First-principles data

At the r2SCAN meta-GGA level, AlF6Lu (No. 20) shows a volume per atom of 11.9 Å3/atom. According to r2SCAN meta-GGA, H4NbSc (No. 123) has a net spin moment of 0.00 μB/atom. At the r2SCAN meta-GGA level, CPbSm3 (No. 221) (remark: 4f levels left out) shows a computed Eg of 0.00 eV. According to DFT (PBE), Al4LaPtSi2 (No. 123) has a theoretical density of 5.55 g/cm3, an E_hull (compound itself excluded from the hull) of -40 meV atom⁻¹, an atomisation energy per atom of 4.73 eV atom⁻¹ and a Fermi-level density of states of 0.30 per eV per atom. At the r2SCANh level, lithium beryllium silicate (No. 82) shows a computed Eg of 8.10 eV. According to HSE06 hybrid DFT, AgCl2Cs (No. 63) has a formation enthalpy of -1.37 eV atom⁻¹. At the r2SCAN+rVV10 level, GaNaS2 (No. 122) shows a theoretical density of 2.92 g/cm3 and an atomisation energy per atom of 3.71 eV atom⁻¹. At the r2SCAN meta-GGA level, BaLaPt7 (No. 166) shows an elastic shear modulus of 59 GPa and a modulus of elasticity in tension of 158 GPa. According to r2SCAN+rVV10, ClF5Sc2 (No. 65) has an elastic shear modulus of 23 GPa and a modulus of elasticity in tension of 60 GPa. According to r2SCAN+rVV10, BeMgTe2 (No. 33) has a volume per atom of 27.5 Å3/atom. At the DFT (PBE) level, C2CoY (No. 38) shows a net spin moment of 0.00 μB/atom. At the HSE06 hybrid DFT level, stannous iodide (No. 164) shows a computed direct band gap of 2.33 eV. Measurements on SnI2 (layered 2H-PbI2 type (1T) monolayer, P-3m1) find a band gap of 2.94 eV (monolayer, film, scanning tunnelling spectroscopy).